compound & space group & system & theory & result & experiment \\
\hline
α-cristobalite SiO$_2$ & - & (001) surface plane, 8.5-Å-thick slab & HSE06@PBE & calculated E$_g$ (direct) 5.751 eV & bulk SiO2 (P42/mnm): optical gap 8.75 eV (single crystal, 290 K, optical absorption threshold) \\
trigonal ZrTa$_5$C$_6$ & P-3m1 & neutral Ta vacancy (V$_{\mathrm{Ta}}$) (site 2 of 3), supercell size: 36 atoms & r²SCAN & mean outward relaxation of the nearest neighbours around the defect 0.048 Å; max. displacement of host atoms 0.101 Å & - \\
TiTaCN & R3m & neutral N-on-C antisite, 28-atom cell & rev-vdW-DF2 & D(E) averaged from about 0.4 eV below to about 0.4 eV above E$_F$ 0.344 states/eV per atom & - \\
rock-salt LiCl & - & (110) surface plane, 14.3-Å-thick slab & TPSS & calculated electronic band gap 5.5 eV & bulk LiCl (Fm-3m): band gap 9.4 eV \\